Calculated properties

DFT-LDA run on CsTeSe₃ [P2₁/c, No. 14] finished: calculated energy band gap = 0.8 eV
HISS run on (1 0 0) Rb₂NiBr₅ surface [I4mm, No. 107], t_film = 18.6 Å finished: calculated energy band gap = 1.1 eV
HSE12 run on Pt5Al [P-62m], (10-10) surface, 16.6 Å film finished: calculated energy band gap = 0.0 eV
HSE06 hybrid DFT run on (101̄0) lithium indium diselenide surface [R3̄m, No. 166], t_film = 6.7 Å finished: calculated energy band gap = 2.1 eV; vs experiment: bulk LiInSe2 (Pna21): band gap 2.83 eV (300 K, UV-vis-NIR transmission)
rev-vdW-DF2 run on (112̄0) CdZn₂Se₂Te surface [P3m1, No. 156], t_film = 8.4 Å finished: calculated energy band gap = 1.6 eV
HSE06 hybrid DFT run on (1 0 0) Hf₂AlSi₂ surface [Immm, No. 71], t_film = 9.6 Å finished: calculated energy band gap = 0.0 eV
HSE06 hybrid DFT run on (1 1 0) InSn₂Te₄ surface [I4̄2d, No. 122], t_film = 7.4 Å finished: calculated energy band gap = 0.0 eV
HSE06 hybrid DFT run on (0 1 0) Ge₅Si surface [P2₁/m, No. 11], hydrogen-terminated film, 6.0 Å thick finished: calculated energy band gap = 2.1 eV